DFT results

Calculations on TiMo7 in P4/mmm, tetragonal (biaxially strained by -3% in the (001) plane, cell otherwise fixed) with PBEsol (remark: without LO-TO splitting) yield a highest zone-center phonon of 333 cm-1.
With PBEsol, we obtain for YAuAgMg in F-43m, cubic (remark: without LO-TO splitting) a highest zone-center phonon of 213 cm-1.
Calculations on Cs3RbAu2P2 in Pm, monoclinic (ε_biax = -3% in the (001) plane) with r2SCAN (remark: without LO-TO splitting) yield a highest zone-center phonon of 304 cm-1.
With vdW-DF2, we obtain for RuAl2 in I4/mmm, tetragonal (under uniaxial strain of -2.25% in the [110] direction) (remark: without LO-TO splitting) a highest zone-center phonon of 413 cm-1.
Calculations on AgGa2AsSe2 in I-4m2, tetragonal with r2SCAN (remark: without LO-TO splitting) yield a highest zone-center phonon of 273 cm-1.
With r2SCAN, we obtain for K2Li2SeTe in P4mm, tetragonal (uniaxial strain ∥ [110]: +2.4%, transverse dimensions constant) (remark: without LO-TO splitting) a highest zone-center phonon of 342 cm-1.
Calculations on α-PbO2-type stannic oxide in Pbcn, orthorhombic (ε_biax = +2.4% in the (001) plane) with PBEsol (remark: without LO-TO splitting) yield a highest zone-center phonon of 680 cm-1. Experimentally, unstrained SnO2 (rutile, P42/mnm) has a highest zone-centre phonon of 782 cm⁻¹ (single crystal, B2g).
With MACE-MPA-0 (machine-learned potential), we obtain for ScZn3GaO6 in R3m, rhombohedral (remark: without LO-TO splitting) a highest zone-center phonon of 598 cm-1.
With N12, we obtain for LuInS2 in R3m (remark: without LO-TO splitting) a highest zone-center phonon of 278 cm-1.
With r²SCAN+D3(BJ), we obtain for elemental nitrogen in P63/mmc, hexagonal (under uniaxial strain of +1.5% in the [11-20] direction) (remark: without LO-TO splitting) a highest zone-center phonon of 2498 cm-1. In experiments on unstrained N2 (Pa-3), the highest zone-centre phonon is 2328 cm⁻¹ (Raman).
Calculations on BaCa2As2 in P-3m1, trigonal (using the BaCa2P2 cell parameters) with PBEsol (remark: without LO-TO splitting) yield a highest zone-center phonon of 225 cm-1.
Calculations on B2PAs in P-4m2, tetragonal (ε_biax = +0.75% in the (100) plane) with GFN1-xTB (tight binding) (remark: without LO-TO splitting) yield a highest zone-center phonon of 734 cm-1.